At the r²SCAN level, GdPd₃ [Pm3̄m, No. 221] (under biaxial strain of +1.6% in the (110) plane, other dimensions fixed) shows a net magnetic moment of 1.8 μB per atom. Experiment gives unstrained GdPd3 (cubic AuCu3 type, Pm-3m) a saturation moment per atom of 1.75 μB (1.8 K, isothermal magnetisation).
At the r²SCAN level, CrFe₃O₈Zn₂ [R3̄m, No. 166] shows a net magnetic moment of 0.1 μB per atom.
According to PBE, Mn [Im-3m] (remark: not the ground state) has a net magnetic moment of 0.9 μB per atom.
According to PBE+U, Li3Mn5Tl4O12 [C2/m] has a net magnetic moment of 0.2 μB per atom.